[rev-vdW-DF2] HfTiBr3Cl3 (P31m), (3,3) superlattice (remark: doubtful: differences from other cells or methods may come from unequal k-meshes, smearings or other settings): magnetic moment = 0.04 μB/atom
[HSE06+D3(BJ)] HfVSe2S2 (P-3m1), (2,2) superlattice: magnetic moment = 0.17 μB/atom
[hybrid DFT (HSE06)] Er2BiSe (R-3m): magnetic moment = 1.52 μB/atom
[v2-sregTM] Ti2AgAu (Pmm2), (3,3) superlattice: magnetic moment = 0.54 μB/atom
[DFT (LDA)] TiWSi2O8 (Imm2), 1 + 1 superlattice: magnetic moment = 0.00 μB/atom
[MGGAC] Ir2Co3 (I4/mmm): magnetic moment = 1.46 μB/atom
[hybrid DFT (HSE06)] Nb2Fe (I4/mmm): magnetic moment = 0.28 μB/atom
[optB88-vdW] Pt2NiGa (I4/mmm): magnetic moment = 0.09 μB/atom
[MS-B86bl] Ni4Au (Immm): magnetic moment = 0.56 μB/atom
[SCAN+rVV10] Ce2CuAgO2S2 (P-4m2), (1,1) superlattice: magnetic moment = 0.25 μB/atom
[rMS-RPBEl] Sc2Mn2CoAl (C2/m): magnetic moment = 0.39 μB/atom
[DFT (r2SCAN)] FePtNi (P-6m2): magnetic moment = 1.38 μB/atom
[DFT (r2SCAN)] FePtCo2Mn4Pd4 (P1), 4 + 4 superlattice: magnetic moment = 2.00 μB/atom
[BLYP] full-Heusler FeCo2Ge: magnetic moment = 1.34 μB/atom [measured: saturation moment per atom = 1.42 μB (polycrystal, saturation magnetisation at 5 K)]
[DFT (LDA)] Pd4CoNi (P4/nmm): magnetic moment = 0.67 μB/atom
[MS1] Fe2Pt2NiAuCu2 (P-4m2), (1,1) superlattice: magnetic moment = 0.98 μB/atom
[rSCAN] TaMnNi2 (I4/mmm): magnetic moment = 0.70 μB/atom
[DFT (LDA)] MnSeTe, isolated sheet, 2L, parallel orientation, Se eclipsing Se: magnetic moment = 0.96 μB/atom
[mBEEF] Co5Cu (P-6m2): magnetic moment = 1.45 μB/atom
[r²SCAN-L] Ti2Fe4AlGa (P4/mmm), (1,1) superlattice: magnetic moment = 0.14 μB/atom
[DFT (r2SCAN)] MgMnW2O8 (P2), (1,1) superlattice (remark: not the ground state): magnetic moment = 0.42 μB/atom
[DFT (r2SCAN)] LaYCo2Bi4 (P4mm), (1,1) superlattice: magnetic moment = 0.33 μB/atom
[DFT (LDA)] Ni3Pt (I4/mmm): magnetic moment = 0.54 μB/atom [measured: Ni0.75Pt0.25 (alloy): saturation moment per atom = 0.44 μB]
[DFT (PBEsol)] UOTe (P4/nmm): magnetic moment = 0.66 μB/atom